DFT results

La2AsSb in P63/mmc, (11-20) surface, 8.8 Å film by DFT-HSE06 => theoretical E_gap 0.44 eV
PbScBa2O6 in Fm-3m, V_Ba[0] defect, 30-atom cell by HSEsol => electronic DOS in a window of about ±0.4 eV centered on the Fermi energy 0.731 states/eV per atom
AgScLa2 in P4mm, Ag_Sc[0] defect, 32-atom cell, from the pure elements by MACE-MPA-0 (machine-learned potential) => defect formation enthalpy ΔH_f 0.18 eV
ordered Mg0.5Zn0.5S(001) in Pnma, 20.6 Å film by DFT-r2SCAN => ionization potential 5.90 eV
MgPt2Ga in P4/mmm, neutral Pt vacancy, 32-atom cell by HSE03 => electronic DOS in a window of about ±0.4 eV centered on the Fermi energy 0.238 states/eV per atom
Zn5S2SeTe2 in R3m by DFT-HSE06 => theoretical E_g (direct) 1.279 eV
GaZnAu2La(100) in I-4m2, 4.3 Å film by DFT-HSE06 => work function Φ 3.99 eV
AlIn2P3 in C222, V_P[0] defect (next to 1 Al and 3 In), 24-atom cell by DFT-PBEsol (remark: doubtful) => theoretical maximum gap around the Fermi energy 0.232 eV
SrAs2S6 in P-31m by PET-OMAD-S (machine-learned potential) => ΔH_f -0.34 eV/atom
MnRbFrF5 in Pmmm, Co_Mn defect, 1 in 4 by DFT-HSE06 => ΔE_sub 1.82 eV
Cs2AuCdO in P21/m by r2SCAN+D3(BJ) => theoretical E_gap 0.00 eV
delafossite CuScO2 in R-3m by GW (G0W0 from r2SCAN) => theoretical maximum gap around the Fermi energy 3.411 eV, theoretical energy gap between occupied and unoccupied states 3.411 eV; vs observed: optical gap 3.88 eV (3-layer polytype, powder, UV-vis absorption spectra)
SnGe6S3Te4 in Cm, V_Ge[0] defect (3-fold site), 28-atom cell, from the pure elements by TM (remark: doubtful: it includes the strain energy of another functional's geometry) => defect formation enthalpy ΔH_f 0.45 eV
YAlGeO5 in Pbam, In substituting for Ge, 1 in 4 by TM => net μ_spin per cell 1 μ_B, maximum local spin moment 0.136 μ_B
NiC2N2S2 in C2/m by r2SCAN+rVV10 => lattice constant a 10.40 Å, b 3.610 Å, unit-cell edge length c 6.065 Å; vs observed: a = 10.507, b = 3.619, c = 6.163 Å (1.5 K, neutron powder diffraction, on the paper's own axes)
Rh3Nb13 in Amm2, V_Nb[0] defect (site 7 of 7), 32-atom cell by DFT-r2SCAN => average outward relaxation of the first-neighbor shell around the defect -0.067 Å, largest displacement of a host atom 0.159 Å
Al2GaP3 in P3m1, V_Ga[0] defect (site 2 of 2), 48-atom cell by PBEsol+SOC (remark: doubtful: the moment doesn't fit the electron count, so bands are partly filled on this k-mesh) => net μ_spin per cell 1.224 μ_B, maximum local spin moment 0.235 μ_B, magnitude of the largest atomic orbital magnetic moment 0.000 μ_B
Sc5Si2Sb in Fmmm, V_Sb[0] defect, 32-atom cell, from the pure elements by MS-B86bl (remark: doubtful: it includes the strain energy of another functional's geometry) => defect formation enthalpy ΔH_f 4.10 eV
2H-SnS2 by DFT-HSE06 => theoretical maximum gap around the Fermi energy 2.345 eV, theoretical energy gap between occupied and unoccupied states 2.345 eV; vs observed: band gap 2.28 eV (single crystal, p-type, halogen-free vapor transport, 5% excess sulfur)
HgCd2Te3 in Imm2 by MACE-MPA-0 (machine-learned potential) => V/N 36.9 Å3/atom
CuIrSc2 in Fm-3m, W_Sc defect, 1 in 16 by DFT-HSE06 => electronic DOS in a window of about ±0.4 eV centered on the Fermi energy 0.492 states/eV per atom
SrLaAgSTe2 in Cmcm, (010) surface, 7.2 Å film by DFT-r2SCAN => EA 2.69 eV
Y2ScIrGa3Sn2 in Amm2 by PET-MAD-S 1.6 (machine-learned potential) => elastic-constant Debye temperature T_D 286.5 K
Mn6CN2(11-20) in P-31m, 9.4 Å film by DFT-r2SCAN => electronic DOS in a window of about ±0.2 eV centered on the Fermi energy 0.430 states/eV per atom, spin polarization near the Fermi level 7.38 %, maximum local spin moment 3.465 μ_B